First-principles data

TiSnO3 [P2_1/m] | r2SCAN+rVV10 | bulk modulus B0: 50 GPa [measured: TiSnO3 (R-3): bulk modulus = 23 GPa (synchrotron powder diffraction in a diamond anvil cell to 19 GPa)]
C16H14N4NiO6S4 [P-1] | r2SCAN+rVV10 | enthalpy of formation: -0.32 eV atom⁻¹